DFT results

[DFT (PBE)] defect chalcopyrite CdGa2Se4 (I-4), -1.5% biaxial strain in the (001) plane, other dimensions held: mean electron mass = 0.14 electron masses [expt.: unstrained CdGa2Se4 (I-4): electron mass = 0.14 m_e (single crystal, 13 K, analysis of measured exciton spectra)]